DFT results

Crystal; Space group; System; Method; Remark; Result; experimental value
Pt4Se3S; I-42m; -; HISS; -; average volume per atom 20.7 A^3/atom; -
In3BN2P2; P-4m2; -; DFT-LDA; -; average volume per atom 16.0 A^3/atom; -
YSc3Cu4Si4; C2/m; -; r2SCAN meta-GGA; -; average volume per atom 16.6 A^3/atom; -
Be2HgZnTe4; P3m1; -; r2SCAN meta-GGA; -; formation enthalpy -0.35 eV per atom; -
B8 AlAs; -; +2.4% biaxial strain in the (0001) plane; GFN1-xTB (tight binding); doubtful: it relaxed to a cell whose proportions differ from the given one's by over 8%; "strain energy 8.742 meV atom⁻¹; average in-plane stress (tensile positive) 3.460 GPa"; -
InGaPAs; R3m; -4.5% biaxial strain in the (0001) plane; CHGNet 0.3.0 (machine-learned potential); without LO-TO splitting; ω_max(Γ) 278 cm⁻¹; -
Y2AgAuTe; P-6m2; at 3 GPa; DFT (PBEsol); -; change in cell volume -3.778 %; -
KLu2NbO6; R3; -; AM05; -; average volume per atom 14.0 A^3/atom; -
Mg2Cu3Si; R-3m; -; r2SCAN-L; -; formation enthalpy -0.18 eV per atom; -
CdZn3STe3; R3m; -; r2SCAN meta-GGA; -; theoretical lowest direct band-gap energy E_dir 1.325 eV; -
3R-MoSSe; R3m; at 4 GPa; r2SCAN+D3(BJ); without LO-TO splitting; ω_max(Γ) 451 cm⁻¹; MoSSe (P3m1): highest zone-centre phonon 442 cm⁻¹ (film, 1 layer, 10 K, Raman)
MgCu2Ga; P4/mmm; -; r2SCAN meta-GGA; without LO-TO splitting; ω_max(Γ) 303 cm⁻¹; -
CaMg7O8; P3m1; -; r2SCAN meta-GGA; -; formation enthalpy -2.85 eV per atom; -
Ti2TaCd; Fm-3m; -; HSE06 hybrid DFT; -; "average DOS within approximately ±0.2 eV of the Fermi level 0.955 states/eV per atom; ⟨v_F⟩ 3.528 10⁵ m/s"; -
InGa3Al2P6; P3m1; -; DFT-LDA; -; average volume per atom 20.6 A^3/atom; -
Ga2S2Te; I41md; +1.5% biaxial strain in the (110) plane; r2SCAN meta-GGA; -; ε_s 8.4; -
AuGeP; R3m; -; r2SCAN meta-GGA; -; average volume per atom 18.5 A^3/atom; -
Ge3Si11; I-4m2; -; r2SCAN meta-GGA; -; orientationally averaged effective hole mass (harmonic average) 0.203 m₀; -
CaGaAlS4; P4/nbm; -; PET-MAD-S 1.6 (machine-learned potential); without LO-TO splitting; ω_max(Γ) 496 cm⁻¹; -
Cs2NaSbSe4; I-42m; -; MACE-MPA-0+D3(BJ) (machine-learned potential); -; formation enthalpy -0.86 eV per atom; -
Mg3CdO4; P3m1; -; DFT (PBEsol); -; "orientationally averaged effective hole mass (harmonic average) 1.126 m₀; G_VRH 35.24 GPa; Hill-averaged Young's modulus 95.74 GPa; single-crystal elastic constant C11 158.6 GPa; single-crystal elastic constant C12 90.73 GPa"; -
VFe2Rh; I4/mmm; -; r2SCAN meta-GGA; doubtful; "average DOS within approximately ±0.2 eV of the Fermi level 0.869 states/eV per atom; ⟨v_F⟩ 2.966 10⁵ m/s; spin polarization near the Fermi level -70.52 %; single-crystal elastic constant C11 175.7 GPa; single-crystal elastic constant C12 205.1 GPa; single-crystal elastic constant C13 165.2 GPa"; -
Pt4S2Se5Te; P3m1; +0.5% biaxial strain in the (0001) plane; HSE06+D3(BJ); doubtful: it relaxed to a cell whose proportions differ from the given one's by over 8%; average volume per atom 19.0 A^3/atom; -
TiSnO4; Pmma; 2 + 2 superlattice; r2SCAN0; -; theoretical E_g 4.73 eV; -